DFT results

[LDA] TiSn2S6 (R-3): density of states within about 0.2 eV of the Fermi level = 0.163 states/eV per atom
[PBEsol] L12 Cu3Ag (Pm-3m): lowest optical phonon at the zone centre (negative if imaginary) = 134.4 cm⁻¹
[r²SCAN] MgLa2CrO6 (R-3): lattice constant a = 5.529 Å, lattice constant c = 13.29 Å, density = 6.371 g/cm³, mean distance to the nearest neighbour = 2.028 Å, shortest distance from O to its first shell of neighbours = 1.915 Å, longest distance from O to its first shell of neighbours = 2.031 Å
[HSE06] Ca3MgO12 (C2): onset of strong absorption (10 per μm) = 5.533 eV, reflectance at 589 nm = 7.089 %, refractive index at 589 nm = 1.726, extinction coefficient at 589 nm = 0.000, refractive index at 193 nm = 1.864, extinction coefficient at 193 nm = 0.085
[HSE06] TaCoIrAl5 (P2), P2 order (remark: doubtful: it includes the strain energy of another functional's geometry): energy relative to the Pmm2 order = 43.28 meV/atom
[WC] antiperovskite Ba3SnO (Pm-3m), under an applied pressure of 6 GPa: volume = 28.2 Å³/atom [experiment: Ba3SnO (Pm-3m) at ambient pressure: volume 32.34 Å³/atom (diffraction)]
[MS1] CsKTeSe (P3m1): formation energy = -1.02 eV/atom
[PET-OMat-S (machine-learned potential)] Ta3W2Ru (Cmmm): volume = 16.7 Å³/atom
[r²SCAN] AlGa3O6 (R3), biaxial ε∥ = +3%, (0001) plane: strain normal to the (0001) plane = -1.940 %
[MACE-MPA-0 (machine-learned potential)] VPtAl (P63/mmc): bulk modulus = 156 GPa
[PET-OMat-S (machine-learned potential)] ZrTaCrC (P-6m2): lowest optical phonon at the zone centre (negative if imaginary) = -56.89 cm⁻¹
[MACE-MPA-0 (machine-learned potential)] Ag2ZnSnSeTe3 (Cm): shear modulus (Hill average) = 11.04 GPa, Young's modulus (Hill average) = 30.13 GPa, Poisson's ratio (Hill average) = 0.364, longitudinal speed of sound in a polycrystal = 3.024 km/s, transverse speed of sound in a polycrystal = 1.397 km/s, elastic Debye temperature = 148.2 K